IrGe (Pnma)
functional: r2SCAN meta-GGA
V/N: 15.6 A^3/atom
measured: volume 15.37 Å³/atom (diffraction)

ErOsSi (Pnma)
functional: r2SCAN meta-GGA
V/N: 17.5 A^3/atom